* GeSnSi4N8 (P1), -2.4% uniaxial strain along [100]: GFN1-xTB (tight binding) energy difference ΔE with respect to the unstrained lattice 4.684 meV per atom, uniaxial stress σ (positive in tension) -5.598 GPa
* hexagonal Ni2In (P63/mmc): revTPSS average volume per atom 13.4 Å³/atom [lab value: volume 13.56 Å³/atom (diffraction)]
* Ba (#194): DFT (PBE) (remark: doubtful) Fermi velocity averaged over the Fermi surface 1.864 10⁵ m/s
* Ba2ZrTiO6 (Amm2), +3.38% shear strain between [010] and [100]: GLLB-SC calculated band gap E_g 5.00 eV [lab value: unstrained Ba2ZrTiO6 (alloy, Pm-3m): band gap 3.3 eV (diffuse reflectance)]